Calculated properties

Au1 Rh1 Sn1 Ti1 in F4̄3m, cubic, same cell size and shape as TiRhCuSn; PBEsol; density of states within about 0.2 eV of the Fermi level 0.691 states/eV per atom; mean Fermi velocity 3.084 10⁵ m/s
Se2 Si1 in P6₃/mmc, hexagonal; HSE06+D3(BJ) (remark: doubtful: it relaxed to a cell whose proportions differ from the given one's by over 8%); density of states within about 0.2 eV of the Fermi level 0.194 states/eV per atom; energy relative to the I-42d structure 503.0 meV/atom
Au3 Pt4 Si1 in P4/mmm, tetragonal, pressure: 9 GPa; HLE17; density of states within about 0.2 eV of the Fermi level 0.341 states/eV per atom
Ba1 Hf1 O6 Ti2 in P4/mmm, tetragonal; LAK; density of states within about 0.2 eV of the Fermi level 0.488 states/eV per atom
Al1 Co3 Mn2 in Cmmm, orthorhombic, -0.5% [001] uniaxial strain; PBEsol; density of states within about 0.2 eV of the Fermi level 0.441 states/eV per atom; spin polarisation near the Fermi level 89.18 %; largest spin moment on one atom 2.645 μB; energy relative to the unstrained cell 0.189 meV/atom; uniaxial stress, positive in tension -0.946 GPa
Cs2AgPbBr5Cl in I4mm; HSE06; density of states within about 0.2 eV of the Fermi level 0.130 states/eV per atom
Co1 Fe1 Ni3 in Cmcm, orthorhombic; r²SCAN; density of states within about 0.2 eV of the Fermi level 0.657 states/eV per atom; spin polarisation near the Fermi level -56.29 %; largest spin moment on one atom 3.008 μB
Si4 W3 in I4/mmm, tetragonal; rev-vdW-DF2; density of states within about 0.2 eV of the Fermi level 0.174 states/eV per atom
CdHfPd2 in Fm-3m; r2SCAN-L; density of states within about 0.2 eV of the Fermi level 0.572 states/eV per atom; mean Fermi velocity 5.717 10⁵ m/s
Cu2Sb-type MnAlGe in P4/nmm, tetragonal, (001) plane strained biaxially by -1.5%; LDA; density of states within about 0.2 eV of the Fermi level 0.523 states/eV per atom; spin polarisation near the Fermi level -13.88 %; largest spin moment on one atom 2.164 μB; vs measured: unstrained MnAlGe (P4/nmm): ordered moment 1.4 μB (powder, for Mn, neutron diffraction)
Al4 Cu2 Rh1 in Cmmm, orthorhombic, (001) plane strained biaxially by +1%; r²SCAN; density of states within about 0.2 eV of the Fermi level 0.228 states/eV per atom; mean in-plane stress, positive in tension 2.768 GPa
As2 Cr1 Ru1 in Pmc2₁, orthorhombic; HSE06; density of states within about 0.2 eV of the Fermi level 0.273 states/eV per atom; spin polarisation near the Fermi level -43.77 %; largest spin moment on one atom 3.054 μB
Hf1 N1 V2 in P4/nmm, tetragonal; r²SCAN; density of states within about 0.2 eV of the Fermi level 0.850 states/eV per atom
Cu1 Fe1 Zr3 in Fmmm, orthorhombic; r²SCAN; density of states within about 0.2 eV of the Fermi level 0.920 states/eV per atom
B2 Ga2 Ru3 in Cmmm, orthorhombic, +3.6% [001] uniaxial strain; LDA; density of states within about 0.2 eV of the Fermi level 0.546 states/eV per atom
Fe2 Mn1 Pd5 Pt2 in P4mm, tetragonal; WC; density of states within about 0.2 eV of the Fermi level 1.004 states/eV per atom; spin polarisation near the Fermi level -25.35 %; largest spin moment on one atom 3.653 μB
Ta4VWMn2 in P4/mmm; GAM; density of states within about 0.2 eV of the Fermi level 0.652 states/eV per atom
FePdF6 in R-3; LDA; density of states within about 0.2 eV of the Fermi level 0.311 states/eV per atom; spin polarisation near the Fermi level -99.24 %; largest spin moment on one atom 3.678 μB
HfFe2 in Fd-3m, on the lattice of HfMo2; WC; density of states within about 0.2 eV of the Fermi level 0.590 states/eV per atom; spin polarisation near the Fermi level -15.29 %; largest spin moment on one atom 2.360 μB
NbNi2 in Fd-3m, +0.8% biaxial strain in the (001) plane; r²SCAN; density of states within about 0.2 eV of the Fermi level 1.662 states/eV per atom; energy relative to the unstrained cell 1.330 meV/atom; mean in-plane stress, positive in tension 2.367 GPa
Ga1 Gd1 Hg1 in P6₃/mmc, hexagonal; SCAN+rVV10; density of states within about 0.2 eV of the Fermi level 0.356 states/eV per atom; spin polarisation near the Fermi level 7.76 %; largest spin moment on one atom 7.035 μB
Co1 Ni2 O6 Ta1 in R3, rhombohedral; OFR2; density of states within about 0.2 eV of the Fermi level 0.497 states/eV per atom; spin polarisation near the Fermi level -64.39 %; largest spin moment on one atom 2.751 μB
Pb1 Se4 Sn1 Zn2 in R3m, rhombohedral; LDA; density of states within about 0.2 eV of the Fermi level 0.075 states/eV per atom
C2 Cr2 Mo1 W1 in Pm, monoclinic; PBEsol; density of states within about 0.2 eV of the Fermi level 0.716 states/eV per atom; shear modulus (Hill average) 163.1 GPa; Young's modulus (Hill average) 417.2 GPa; Poisson's ratio (Hill average) 0.279; longitudinal speed of sound in a polycrystal 7.184 km/s; transverse speed of sound in a polycrystal 3.979 km/s
HfZrOsCo in F-43m; r²SCAN; density of states within about 0.2 eV of the Fermi level 0.368 states/eV per atom; mean Fermi velocity 4.714 10⁵ m/s; spin polarisation near the Fermi level 55.00 %; shear modulus (Hill average) 86.12 GPa; Young's modulus (Hill average) 223.2 GPa; elastic constant C11 298.2 GPa
Ba1 Co1 Rh1 Si1 Sn1 in Imm2, orthorhombic, same cell size and shape as SrRhCoSnSi; r²SCAN; density of states within about 0.2 eV of the Fermi level 0.399 states/eV per atom
Ta1 Zn7 in Fm3̄m, cubic, +3% [111] uniaxial strain; HSE06; density of states within about 0.2 eV of the Fermi level 0.180 states/eV per atom
TiVS2Se2 in P-3m1; rMS-RPBEl; density of states within about 0.2 eV of the Fermi level 0.373 states/eV per atom; spin polarisation near the Fermi level 53.42 %; largest spin moment on one atom 1.310 μB
Br2 Cl4 Ir1 Li2 in P1̄, triclinic, (001) plane strained biaxially by +1%; LDA; density of states within about 0.2 eV of the Fermi level 0.743 states/eV per atom
Ge4 Ir1 Pd2 in P1̄, triclinic, -1% [001] uniaxial strain; PBEsol (remark: doubtful: it relaxed to a cell whose proportions differ from the given one's by over 8%); density of states within about 0.2 eV of the Fermi level 0.311 states/eV per atom; energy relative to the unstrained cell 1.007 meV/atom; uniaxial stress, positive in tension -1.826 GPa
S4 Sn3 Te2 in P3m1, trigonal, (0001) biaxial strain, ε∥ = +2%, ε⊥ = 0; SCAN+rVV10; density of states within about 0.2 eV of the Fermi level 0.234 states/eV per atom; energy relative to the unstrained cell 7.376 meV/atom; mean in-plane stress, positive in tension 2.273 GPa
MnPtAg2 in P4/mmm, at 2.5 GPa; optB88-vdW; density of states within about 0.2 eV of the Fermi level 0.480 states/eV per atom; mean Fermi velocity 4.266 10⁵ m/s; spin polarisation near the Fermi level -52.45 %; largest spin moment on one atom 4.030 μB